Calculated properties

Within PBEsol, Mo7VN8 (space group P3m1) is found to have an a of 5.659 Å, a unit-cell edge length c of 5.582 Å, a ρ_calc of 8.954 g/cc and a nearest-neighbor distance averaged over all atoms of 2.118 Å. Within PBEsol, NiPdSi2 (space group Pmm2) ([001] axis strained uniaxially by -0.75%) is found to have an a of 3.172 Å, a length of lattice vector b of 3.305 Å, a unit-cell edge length c of 14.50 Å, a ρ_calc of 7.250 g/cc, a nearest-neighbor distance averaged over all atoms of 2.331 Å and a minimum first-shell coordination distance d_min of Pd of 2.388 Å. CrRbSe2O8 (space group P-3m1) was studied in PBE+U, where its a equals 5.442 Å and its unit-cell edge length c equals 8.348 Å. Within r2SCAN, LiMnVF6 (space group P42nm) is found to have an a of 4.694 Å, a unit-cell edge length c of 9.359 Å, a ρ_calc of 3.652 g/cc, a nearest-neighbor distance averaged over all atoms of 1.970 Å, a minimum first-shell coordination distance d_min of Li of 2.011 Å and a longest Li bond length in the first coordination shell of 2.072 Å. As measured, it has a = 4.735, c = 9.41 Å (293 K, diffraction). As measured, LiMnVF6 (trigonal, LiMnGaF6 type, P321) has a density of 3.705 g/cm³ (X-ray density). Within PBEsol, TiBiFe2O6 (space group R3) (at 3 GPa) (remark: not the ground state) is found to have an a of 5.271 Å, a unit-cell edge length c of 14.03 Å, a ρ_calc of 6.858 g/cc, a nearest-neighbor distance averaged over all atoms of 1.971 Å, a minimum first-shell coordination distance d_min of Fe of 1.939 Å and a longest Fe bond length in the first coordination shell of 2.158 Å. Within PBE, RuFe2Mn3As3 (space group Amm2) ([100] axis strained uniaxially by +1.6%) is found to have an a of 3.517 Å, a length of lattice vector b of 10.93 Å, a unit-cell edge length c of 6.430 Å, a ρ_calc of 8.091 g/cc, a nearest-neighbor distance averaged over all atoms of 2.443 Å and a minimum first-shell coordination distance d_min of Mn of 2.511 Å. Within PBEsol, Al5WTi2 (space group Pmm2) is found to have an a of 3.833 Å, a length of lattice vector b of 4.049 Å, a unit-cell edge length c of 7.929 Å, a ρ_calc of 5.592 g/cc, a nearest-neighbor distance averaged over all atoms of 2.701 Å and a minimum first-shell coordination distance d_min of Al of 2.667 Å. InGa3N3Sb (space group Pmm2) was studied in PBE, where its a equals 3.263 Å, its length of lattice vector b equals 7.883 Å, its unit-cell edge length c equals 5.004 Å, its ρ_calc equals 6.293 g/cc, its nearest-neighbor distance averaged over all atoms equals 2.135 Å and its minimum first-shell coordination distance d_min of Sb equals 2.742 Å. CdNiCl4 (space group C2/m) (+1.2% uniaxial strain along [010]) was studied in rVV10, where its a equals 11.55 Å, its length of lattice vector b equals 3.714 Å, its unit-cell edge length c equals 6.466 Å, its ρ_calc equals 3.825 g/cc, its nearest-neighbor distance averaged over all atoms equals 2.481 Å and its minimum first-shell coordination distance d_min of Cl equals 2.428 Å. Within PBEsol, BaNi2As2 (space group I4/mmm) (at 20 GPa) is found to have an a of 4.038 Å, a unit-cell edge length c of 9.646 Å, a ρ_calc of 8.542 g/cc and a nearest-neighbor distance averaged over all atoms of 2.467 Å. Within rev-vdW-DF2, SnPbO2 (space group Cmc21) (at 1 GPa) is found to have an a of 4.778 Å, a length of lattice vector b of 5.091 Å, a unit-cell edge length c of 11.64 Å, a ρ_calc of 8.394 g/cc, a nearest-neighbor distance averaged over all atoms of 2.173 Å and a mean Pb-site bond distance (CN = 2) of 2.348 Å. Within PBEsol, cubic Laves phase Mn2Zr is found to have an a of 6.927 Å, a ρ_calc of 8.038 g/cc and a nearest-neighbor distance averaged over all atoms of 2.590 Å.